{"formula": "Pb₂SnZnS₄", "sg": "Pm, monoclinic", "case": "at 4 GPa", "xc": "HSE06", "volume [Å^3/atom]": 24.9}
{"formula": "Ag₆ZnGa", "sg": "P6̄m2, hexagonal", "case": "at 6 GPa", "xc": "r2SCAN", "remark": "doubtful: the k-mesh, or the interpolation on it, may be too coarse", "average DOS within approximately ±0.2 eV of the Fermi level [states/eV per atom]": 0.269}
{"formula": "Pt2Ga5", "sg": "R-3m", "xc": "PBEsol", "lowest optical phonon frequency at Γ (imaginary shown as negative) [cm-1]": 55.18}
{"formula": "Na₂LaYS₄", "sg": "P2/m, monoclinic", "case": "on the lattice of Na2LaYSe4", "xc": "HSE06", "calculated smallest direct gap [eV]": 3.604}
{"formula": "HgP₂", "sg": "R3m, rhombohedral", "xc": "optPBE-vdW", "bulk elastic modulus [GPa]": 25}
{"formula": "SnSi6C7", "sg": "Imm2", "xc": "PET-OMat-S (machine-learned potential)", "arithmetic mean of the Voigt and Reuss shear moduli [GPa]": 159.9, "aggregate Young's modulus Y (VRH) [GPa]": 374.6, "VRH Poisson's ratio": 0.171, "estimated Vickers hardness (empirical correlation) [GPa]": 24.15, "longitudinal wave velocity of the polycrystalline aggregate [km s⁻¹]": 10.12, "transverse sound velocity v_t of the polycrystalline aggregate [km s⁻¹]": 6.377}
{"formula": "Mn3Pd2Ni", "sg": "Imma", "xc": "r2SCAN", "ρ_calc [g/cc]": 8.507, "nearest-neighbor distance averaged over all atoms [Å]": 2.601, "lattice constant a [Å]": 4.210, "lattice parameter b [Å]": 6.406, "cell parameter along the c axis [Å]": 12.63, "mean Mn-site bond distance (CN = 12) [Å]": 2.756}
{"formula": "Mn₃Pd₁₁", "sg": "C2/m, monoclinic", "xc": "PBEsol", "volume [Å^3/atom]": 14.4}
{"formula": "PbSn₄Te₅", "sg": "I4/m, tetragonal", "xc": "r2SCAN", "calculated smallest direct gap [eV]": 0.259}
{"formula": "La4NiO8", "sg": "Cmmm", "case": "-0.5% uniaxial strain along [001]", "xc": "PET-OMat-S (machine-learned potential)", "volume [Å^3/atom]": 13.9}
{"formula": "MgInSnP", "sg": "P4mm, tetragonal", "xc": "SevenNet-l3i5 (machine-learned potential)", "volume [Å^3/atom]": 24.9}
{"formula": "Ta₅MoSi₂", "sg": "P4̄m2, tetragonal", "xc": "PET-OMat-S (machine-learned potential)", "C44 [GPa]": 89.51, "VRH Poisson's ratio": 0.295, "longitudinal wave velocity of the polycrystalline aggregate [km s⁻¹]": 4.947, "transverse sound velocity v_t of the polycrystalline aggregate [km s⁻¹]": 2.667, "θ_D from elastic constants [K]": 348.2}
{"formula": "CoNi₃Cu₂", "sg": "P3m1, trigonal", "xc": "EAM (force field)", "remark": "without LO-TO splitting", "highest phonon wavenumber at q = 0 (without LO–TO splitting) [cm-1]": 311}
{"formula": "HfZrTi₂Pd₄Cu₄In₄", "sg": "I4̄2m, tetragonal", "xc": "r2SCAN", "ρ_calc [g/cc]": 9.534, "nearest-neighbor distance averaged over all atoms [Å]": 2.744, "lattice constant a [Å]": 6.398, "cell parameter along the c axis [Å]": 12.80, "average distance from the In site to the atoms in its nearest-neighbour shell [Å]": 2.889}
{"formula": "Bi₂AlS₄Cl", "sg": "C2/m, monoclinic", "xc": "vdW-DF3-opt1", "remark": "doubtful: it relaxed to a cell whose proportions differ from the given one's by over 8%", "volume [Å^3/atom]": 21.8}
{"formula": "NaLiZnTe₂", "sg": "P3m1, trigonal", "case": "+1.5% biaxial strain in the (0001) plane", "xc": "PBEsol", "volume [Å^3/atom]": 26.0}
{"formula": "InSe", "sg": "I4/mmm, tetragonal", "xc": "OFR2", "calculated E_g [eV]": 0.00, "measured": "InSe (γ): band gap 1.25 eV (direct, bulk)"}
{"formula": "scheelite-type YVO4", "sg": "I41/a", "case": "-1.2% biaxial strain in the (100) plane", "xc": "PBEsol", "volume [Å^3/atom]": 11.5, "measured": "unstrained YVO4 (I41/amd): volume 13.28 Å³/atom (diffraction)"}
{"formula": "In₇GaSb₅As₃", "sg": "P3m1, trigonal", "xc": "PET-OMat-S+D3(BJ) (machine-learned potential)", "C44 [GPa]": 14.14, "VRH Poisson's ratio": 0.322, "estimated Vickers hardness (empirical correlation) [GPa]": 2.695, "longitudinal wave velocity of the polycrystalline aggregate [km s⁻¹]": 3.498, "transverse sound velocity v_t of the polycrystalline aggregate [km s⁻¹]": 1.794, "θ_D from elastic constants [K]": 188.5}
{"formula": "Ca₈Pt", "sg": "Fm3̄m, cubic", "xc": "PET-OMat-S (machine-learned potential)", "arithmetic mean of the Voigt and Reuss shear moduli [GPa]": 9.44, "aggregate Young's modulus Y (VRH) [GPa]": 24.33, "C11 [GPa]": 27.65, "C12 [GPa]": 14.88, "C44 [GPa]": 12.27, "VRH Poisson's ratio": 0.288}
{"formula": "C₅H₁₂N₂S", "sg": "P2₁/c, monoclinic", "case": "at 2 GPa", "xc": "r2SCAN+D3(BJ)", "remark": "doubtful: two programs disagree under rVV10", "lattice constant a [Å]": 8.658, "ΔV/V_0 [%]": -11.63}
{"formula": "Rb₄HgP₂", "sg": "R3̄m, rhombohedral", "xc": "PET-OMAD-S (machine-learned potential)", "C44 [GPa]": 4.22, "VRH Poisson's ratio": 0.312, "longitudinal wave velocity of the polycrystalline aggregate [km s⁻¹]": 2.581, "transverse sound velocity v_t of the polycrystalline aggregate [km s⁻¹]": 1.349, "θ_D from elastic constants [K]": 132.8}
{"formula": "ZrFeRhTl", "sg": "F-43m", "xc": "MACE-MPA-0 (machine-learned potential)", "bulk elastic modulus [GPa]": 136}
{"formula": "CaV₄O₁₀", "sg": "Pmm2, orthorhombic", "case": "no spin", "xc": "vdW-DF2", "remark": "doubtful: it includes the strain energy of another functional's geometry", "energy relative to the ferromagnetically initialized configuration [meV per V atom]": 72.27}
{"formula": "Al₃NbMo₄", "sg": "P4/mmm, tetragonal", "case": "-0.5% biaxial strain in the (100) plane", "xc": "r2SCAN", "volume [Å^3/atom]": 15.6}
{"formula": "Kr", "sg": "Im3̄m, cubic", "case": "at 2 GPa", "xc": "HSE06+D3", "effective mass of electrons [m0]": 0.41, "measured": "Kr (solid, Fm-3m) at ambient pressure: electron mass 0.5 m_e (from Wannier series of methyl iodide impurity, impurity absorption spectra)"}
{"formula": "Sr₄MgZnSb₄", "sg": "Cm, monoclinic", "case": "+0.75% biaxial strain in the (001) plane", "xc": "PET-OMAD-S (machine-learned potential)", "energy difference ΔE with respect to the unstrained lattice [meV atom⁻¹]": 0.670, "average in-plane stress (tensile positive) [GPa]": 0.449}
{"formula": "Hf₂ZrCo₃", "sg": "P4/mmm, tetragonal", "xc": "PBEsol", "remark": "doubtful", "magnetic moment [μB/atom]": 0.22}
{"formula": "Au₃Al", "sg": "Immm, orthorhombic", "xc": "r2SCAN", "remark": "doubtful: two programs disagree under PBEsol", "193 nm refractive index": 1.558}
{"formula": "PtNi₇", "sg": "Cmmm, orthorhombic", "case": "+2.4% biaxial strain in the (001) plane", "xc": "r2SCAN", "magnetic moment [μB/atom]": 0.70}
{"formula": "FrCrS2", "sg": "R-3m", "xc": "PBEsol+SOC", "highest spin magnetic moment among all atomic sites [Bohr magnetons]": 2.981, "maximum on-site orbital magnetic moment (absolute value) [Bohr magnetons]": 0.028}
{"formula": "MgCd3O4", "sg": "Cmmm", "case": "Immm order", "xc": "PBEsol+D3(BJ)", "remark": "doubtful: it includes the strain energy of another functional's geometry", "relative energy E_rel (reference: Cmmm ordering) [meV atom⁻¹]": -0.006}